[PET-OMAD-S (machine-learned potential)] zinc-blende CdTe, uniaxially strained by +1.2% along [111]: volume = 34 Å3/atom [experiment: unstrained CdTe (F-43m): volume = 34.01 Å³/atom (diffraction)]
[PBE+D3(BJ)] TaWSSe3 (P3m1), biaxial ε_∥ = -0.75%, (0001) plane: volume = 20 Å3/atom
[MACE-MPA-0 (machine-learned potential)] TaNbP2 (Pmm2), uniaxially strained by -2% along [010]: volume = 15 Å3/atom
[PET-MAD-S 1.6 (machine-learned potential)] W2CrMoO12 (Imm2), under 16 GPa: volume = 12 Å3/atom
[PET-MAD-S 1.6 (machine-learned potential)] KLaZrTiO6 (I-4), biaxial ε_∥ = +1.5%, (001) plane: volume = 13 Å3/atom
[GGA-PBE] HfSi3C2Ge2 (P3m1), under 12 GPa: volume = 14 Å3/atom
[RPBE] Be2Ta (Fd-3m), at 9 GPa: volume = 11 Å3/atom
[r²SCAN] MoAl5 (P6322), uniaxially strained by +2% along [0001]: volume = 15 Å3/atom [experiment: unstrained MoAl5 (P6322): volume = 15.43 Å³/atom (diffraction)]
[MS2] GaAlP2 (R3m): volume = 20 Å3/atom
[SevenNet-l3i5 (machine-learned potential)] tetragonal SrSnO3, biaxial ε_∥ = -3%, (100) plane: volume = 13 Å3/atom [experiment: unstrained SrSnO3 (Pnma): volume = 13.13 Å³/atom (diffraction)]
[rigid-ion Morse (force field)] SrTiO3 (Amm2) (remark: doubtful): volume = 12 Å3/atom [experiment: SrTiO3 (Pm-3m): volume = 11.91 Å³/atom (diffraction)]
[LDA] SiSn (P-6m2): volume = 26 Å3/atom
[rigid-ion Morse (force field)] GeSi2O6 (C2): volume = 14 Å3/atom
[PET-OMAD-S (machine-learned potential)] Na2TaNbO6 (R3), uniaxially strained by +0.5% along [0001]: volume = 12 Å3/atom
[LDA] antifluorite K2O: volume = 20 Å3/atom [experiment: volume = 22.22 Å³/atom (diffraction)]
[MACE-MPA-0 (machine-learned potential)] Ag2PdSn (F-43m): volume = 18 Å3/atom
[GGA-PBE] CsBiZr2O6 (P4/mmm): volume = 15 Å3/atom
[GGA-PBEsol] LiNbO3 (Cc), under 12 GPa: volume = 10 Å3/atom [experiment: LiNbO3 (R3c) at ambient pressure: volume = 10.62 Å³/atom (300 K, diffraction)]
[PET-OMat-S (machine-learned potential)] NbZr2O6 (P-3m1), -1% biaxial strain in the (11-20) plane: volume = 11 Å3/atom
[r²SCAN] GeO2 (Fm-3m): volume = 9 Å3/atom [experiment: GeO2 (P42/mnm): volume = 9.26 Å³/atom (diffraction)]
[MACE-MPA-0 (machine-learned potential)] α-BiFeO3, under 4 GPa: volume = 13 Å3/atom [experiment: BiFeO3 (R3c) at ambient pressure: volume = 12.46 Å³/atom (298 K, diffraction)]
[PBE+D3(BJ)] BiVSe4 (P-6m2), biaxial ε_∥ = +0.5%, (0001) plane: volume = 23 Å3/atom
[PET-OMat-S (machine-learned potential)] Ti4Nb4Si5Ge3 (Pm), uniaxially strained by +1.5% along [100]: volume = 16 Å3/atom
[GGA-PBEsol] ZrGeSi2O8 (C2/m), +1.6% biaxial strain in the (001) plane: volume = 10 Å3/atom
[LDA] Ga2TeSe (P-6m2), biaxial ε_∥ = +2.4%, (0001) plane: volume = 27 Å3/atom
[r²SCAN] SnSi7 (Amm2): volume = 22 Å3/atom
[PET-OMAD-S (machine-learned potential)] SnGe3 (P3m1): volume = 26 Å3/atom
[GGA-PBEsol] GeSi3O8 (P-4): volume = 15 Å3/atom
[GGA-PBEsol] Y2GeSiO7 (Cm), uniaxially strained by +2% along [001]: volume = 14 Å3/atom
[MACE-MPA-0 (machine-learned potential)] SrZrO3 (P4mm): volume = 15 Å3/atom [experiment: SrZrO3 (Pnma): volume = 13.79 Å³/atom (diffraction)]
[r²SCAN] anatase-type ZrO2: volume = 14 Å3/atom [experiment: ZrO2 (P21/c): volume = 11.73 Å³/atom (298 K, diffraction)]
[GGA-PBEsol] CuAl2O4 spinel (remark: not the ground state): volume = 9 Å3/atom [experiment: volume = 9.33 Å³/atom (diffraction)]